First-principles data

| formula | symmetry | case | theory | remark | result | experimental value |
|---|---|---|---|---|---|---|
| PtSb<sub>2</sub> | Pa-3, No. 205 | on the lattice of PtBi2 | r2SCAN | - | DOS within ~0.4 eV of E<sub>F</sub> 0.234 states/eV per atom | - |
| Sn<sub>4</sub>SiGe<sub>3</sub> | Cm, No. 8 | +1.5% biaxial strain in the (001) plane | PW91 | - | DOS within ~0.2 eV of E<sub>F</sub> 0.119 states/eV per atom; strain energy E<sub>s</sub> 3.650 meV/atom; average of the two in-plane principal stresses (tension taken as positive) 1.281 GPa | - |
| MnPTe<sub>3</sub> | C2, No. 5 | - | r2SCAN | - | largest single-site spin moment (m<sub>max</sub>) 3.340 Bohr magnetons | - |
| GaInP<sub>2</sub> | P3m1, No. 156 | - | GFN1-xTB (tight binding) | - | atomic volume 24.1 Å^3/atom | - |
| GaAlPAs | Pmm2, No. 25 | -2.4% uniaxial strain along [010] | PBEsol | - | atomic volume 21.2 Å^3/atom | - |
| MnZnSe<sub>2</sub> | P3m1, No. 156 | -0.8% biaxial strain in the (11-20) plane | PBEsol | - | magnetic moment 1.25 μ_B/atom | - |
| HfSSe | C2/m, No. 12 | at 3 GPa | r²SCAN+rVV10 | - | calculated smallest valence-to-conduction band gap at the same k-point 0.572 eV | - |
| BAl<sub>2</sub>As<sub>2</sub>Sb | Cm, No. 8 | - | PBE | - | heat of formation -0.05 eV per atom | - |
| PdIrGe | P6<sub>3</sub>/mmc, No. 194 | at 16 GPa | PBEsol+SOC | - | DOS within ~0.2 eV of E<sub>F</sub> 0.504 states/eV per atom | - |
| CoTe | P6<sub>3</sub>/mmc, No. 194 | - | PBEsol | - | atomic volume 17.0 Å^3/atom | - |
| rhombohedral AsI<sub>3</sub> | - | on the lattice of SbI3 | PBE+D3(BJ) | - | static dielectric constant 17.6 | unstrained AsI3 (D0_5, trigonal, R-3): static permittivity = 5.4 (at 375 MHz) |
| CdI2-type FeBr2 | P-3m1 | +1% uniaxial strain along [11-20] | LDA | - | DOS within ~0.2 eV of E<sub>F</sub> 1.050 states/eV per atom; mean magnitude of the group velocity on the Fermi surface 1.045 10⁵ m/s; spin polarisation of the electronic states near the Fermi level -100 %; largest single-site spin moment (m<sub>max</sub>) 3.436 Bohr magnetons; strain energy E<sub>s</sub> 0.525 meV/atom; axial stress under uniaxial loading (tensile positive) 0.676 GPa | unstrained FeBr2 (CdI2-type, P-3m1): ordered moment = 4.4 μB (for Fe) |
| Mg<sub>2</sub>SnGeO<sub>6</sub> | R3, No. 146 | - | MACE-MPA-0 (machine-learned potential) | - | atomic volume 10.7 Å^3/atom | - |
| Bi<sub>3</sub>SbTe<sub>6</sub> | - | atomically thin sheet, -2.4% uniaxial strain along a shortest lattice vector | HSE06@PBE | - | electron affinity (EA) 4.16 eV | - |
| CuNi7 | Fm-3m | - | r2SCAN | - | elastic constant C<sub>44</sub> 138.7 GPa; largest single-site spin moment (m<sub>max</sub>) 0.718 Bohr magnetons; Poisson's ratio (Hill) 0.302; speed of sound (longitudinal, polycrystalline) 6.063 km s⁻¹; v<sub>t</sub> (polycrystal) 3.228 km s⁻¹; Debye temperature Θ<sub>D</sub> from the average sound velocity 488.5 K | - |
| PtNi<sub>3</sub>Ge<sub>2</sub>Si<sub>2</sub> | P4mm, No. 99 | - | r2SCAN | - | DOS within ~0.2 eV of E<sub>F</sub> 0.309 states/eV per atom | - |
| Y<sub>2</sub>WO<sub>6</sub> | Ccce, No. 68 | - | PBE0@PBE | - | calculated bandgap 5.20 eV | - |
| Rb<sub>3</sub>TaO<sub>8</sub> | I-42m, No. 121 | - | vdW-DF-cx | - | calculated smallest valence-to-conduction band gap at the same k-point 3.178 eV | - |
| H | Cmce | - | r2SCAN | doubtful: it includes the strain energy of another functional's geometry | ΔE relative to I4/mmm -1.30 meV/atom | - |
| PtPdSi2 | Pmn21 | +1% uniaxial strain along [010] | PBE | - | atomic volume 15.3 Å^3/atom | - |
| SnSi<sub>3</sub> | P3m1, No. 156 | +3.6% uniaxial strain along [1-100] | PBEsol | - | calculated bandgap 0.00 eV | - |
| GaN | - | +3% biaxial strain in the (0001) plane, other dimensions held | Stillinger-Weber (force field) | - | strain energy E<sub>s</sub> 30.76 meV/atom; average of the two in-plane principal stresses (tension taken as positive) 13.61 GPa | - |
| Ta<sub>5</sub>Ge<sub>3</sub> | P6<sub>3</sub>/mcm, No. 193 | - | r2SCAN | doubtful | DOS within ~0.4 eV of E<sub>F</sub> 0.587 states/eV per atom | - |
| TlCo2NaO4 | C2/m | - | r2SCAN | - | magnetic moment 0.76 μ_B/atom | - |